Simulation summary

Formula  Symmetry  Case  measured  Functional  Result
LaFeNi4  #187  -  LaFeNi4 (alloy, P6/mmm): ordered moment = 2.11 μB (for Fe, 20 K, neutron powder diffraction)  PBE  density of states N(E) averaged over approximately EF ± 0.2 eV 0.943 states/eV per atom; near-EF spin polarization -58.08 %; maximum local spin moment 2.558 Bohr magnetons
CsAu3S2  #164  -  -  r2SCAN  ΔEf -0.58 eV atom⁻¹
Pb2FeNbO6  P4/mmm  +1.6% uniaxial strain along [001], other dimensions held  unstrained PbFe0.5Nb0.5O3 (alloy, rhombohedral perovskite, R3): ordered moment = 2.55 μB (polycrystal, for Fe, 4.2 K, neutron diffraction)  PBEsol  density of states N(E) averaged over approximately EF ± 0.2 eV 0.310 states/eV per atom; near-EF spin polarization -43.03 %; maximum local spin moment 3.245 Bohr magnetons; energy relative to the unstrained structure 0.583 meV per atom; stress along the uniaxial loading direction (positive for tension) 1.507 GPa
Sn3Ge5Se7Te  #6  sheared by +5.4% between the [100] and [010] axes  -  rev-vdW-DF2  harmonic mean of the directional hole effective masses 0.369 m0; energy relative to the unstrained structure 8.898 meV per atom; shear stress σs 2.045 GPa